## Lu₈O₈H₅F₃ (R3m)
PBEsol results
mean electronic dielectric constant ε∞: 4.376
static refractive index n(0) averaged over directions: 2.092
birefringence (ne − no): -0.034

## Au (Im-3m), Be substituting for Au, 1 in 32
r²SCAN results
energy of substitution: 0.36 eV

## Pd2AuSn (P4/mmm), Ga substituting for Sn, 1 in 8
HSE03 results
mean density of states in a window of roughly ±0.4 eV centred on EF: 0.402 states/eV per atom

## CoPtNi2 (I4/mmm)
optB88-vdW results
remark: doubtful: it includes the strain energy of another functional's geometry
formation energy per atom: -0.03 eV atom⁻¹

## InAl4PAs4 (Cm)
TM results
calculated largest energy gap near the Fermi level: 1.355 eV
calculated energy gap between occupied and unoccupied states: 1.355 eV

## Fe₄Zn₃ intermetallic, (001)-cut slab, t_film ≈ 10 Å, surface ∥ parent {100}_cubic
PBEsol+SOC results
work function: 3.96 eV

## titanium vanadium indium carbide TiVInC (P6₃mc), (112̄0) surface, 4.6-Å-thick slab
r²SCAN results
work function: 3.85 eV

## HfTaS₃Se (Pm)
LDA results
mean density of states in a window of roughly ±0.2 eV centred on EF: 0.357 states/eV per atom

## strontium indium germanide Sr₃In₄Ge₂ (C2/m)
r²SCAN results
a: 12.21 Å
unit-cell parameter b: 4.650 Å
c lattice constant: 9.448 Å
mass per unit volume: 5.607 g/cc
average nearest-neighbor distance ⟨dNN⟩: 2.943 Å
interaxial angle β in the conventional cell: 106.8 degrees

## CaYIr (F-43m)
N12-SX results
calculated band gap: 0.00 eV

## Ta₂RhAl₃ intermetallic (P6₃/mmc), substitutional Sc impurity at the Ta site, site fraction 1/12
vdW-DF3-opt1 results
mean density of states in a window of roughly ±0.4 eV centred on EF: 0.631 states/eV per atom

## PtSi₄P₄ (P1), substitutional Ga impurity at the Si site (site 4 of 4), site fraction 1/16
r²SCAN results
a: 5.103 Å
unit-cell parameter b: 5.943 Å
c lattice constant: 6.158 Å
mean dopant–neighbour distance over the 4 closest atoms: 2.390 Å
change in average atomic volume: 0.068 %

## MgZr₃Co₂ intermetallic (P4/mmm), (110) surface, 4.3-Å-thick slab
HSE06 results
calculated band gap: 0.00 eV

## Si₂CN₄ (Aea2), substitutional Rh impurity at the Si site, 12.5% Rh substitution
WC results
net spin magnetic moment per cell: 1 μ_B
maximum local spin moment: 0.385 μ_B

## Ti₆Ir₇Al₁₆ intermetallic (Fm3̄m), substitutional Hg impurity at the Al site (13-fold site), site fraction 1/16
AM05 results
mean density of states in a window of roughly ±0.4 eV centred on EF: 0.582 states/eV per atom

## Hf4ZrC5 (I4/m)
HSE06 results
mean density of states in a window of roughly ±0.2 eV centred on EF: 0.095 states/eV per atom

## Hf₂Ni intermetallic (I4/mcm)
MACE-MPA-0 (machine-learned potential) results
mean atomic volume: 18.0 Å3/atom
observed: volume 17.95 Å³/atom (diffraction)

## InGaSSe, substitutional Pb impurity at the Ga site in a sheet, site fraction 1/9
PBEsol results
remark: doubtful
net spin magnetic moment per cell: 0.500 μ_B
maximum local spin moment: 0.060 μ_B

## Ni₅Cu₄ intermetallic (I4/mmm)
PBEsol results
mean density of states in a window of roughly ±0.4 eV centred on EF: 1.441 states/eV per atom
spin polarization near the Fermi level: -19.40 %
maximum local spin moment: 0.215 μ_B

## plutonium triiodide (PuI₃) (Cmcm), 2D slab, 1 ML
rVV10 results
formation energy per atom: -1.49 eV atom⁻¹

## AuSn4Sb3 (Pmn21)
PET-MAD-S 1.6 (machine-learned potential) results
lowest optical phonon frequency at Γ (imaginary shown as negative): 23.12 cm^-1

## BaMgS2 (Pmmn), (010) surface, 12.5 Å film
PET-OMat-S (machine-learned potential) results
surface formation energy: 0.45 J/m²

## Ti₂AlN MAX phase, substitutional Co impurity at the Ti site, site fraction 1/16
r²SCAN results
mean density of states in a window of roughly ±0.4 eV centred on EF: 0.408 states/eV per atom
spin polarization near the Fermi level: -0.34 %
net spin magnetic moment per cell: 2 μ_B
maximum local spin moment: 1.702 μ_B

## potassium sodium oxide KNa₇O₄ (Imm2)
r²SCAN results
mean atomic volume: 17.3 Å3/atom

## Cs3RbBr4F4 (Amm2)
mBEEF results
effective mass of electrons: 1.82 m_0

## magnesium cadmium telluride MgCdTe₂ (R3m), (112̄0) surface, 4.6-Å-thick slab
HSE12 results
E_vac − E_CBM: 2.90 eV

## Mo2SSe2Te (Cm), sheet, 4 layers
HISS results
calculated band gap: 1.16 eV

## Mg₄Pb₄TeS₃Se₄ (P1)
SevenNet-l3i5 (machine-learned potential) results
Voigt–Reuss–Hill shear modulus: 21.89 GPa
Young's modulus (Voigt–Reuss–Hill average): 56.45 GPa
Γ-point frequency of the computational cell's topmost phonon branch: 250.9 cm^-1
mixing energy relative to MgPbSSe and MgPbTeSe in the C2/m structure: 4.625 meV per atom
ν (Hill average): 0.289
isotropic aggregate VP: 3.499 km s⁻¹

## (100) UAsS surface (P4/nmm), 5.7-Å-thick slab
r²SCAN results
work function: 3.96 eV

## strontium tin iodide Sr₂SnI₆ (C2/m), 2D slab, 1 ML
HLE17 results
E_vac − E_CBM: 4.51 eV

## bismuth iron aluminum oxide Bi₂FeAlO₆ (R3̄), neutral Al-on-Fe antisite, simulation box of 40 atoms
HSE06 results
remark: not the ground state
calculated largest energy gap near the Fermi level: 2.968 eV
calculated energy gap between occupied and unoccupied states: 2.968 eV
net spin magnetic moment per cell: 15 μ_B
maximum local spin moment: 4.175 μ_B

## CaFeO2Cl (C2/m)
SevenNet-0 (machine-learned potential) results
remark: not the ground state
mean atomic volume: 17.0 Å3/atom
observed: volume 16.21 Å³/atom (diffraction)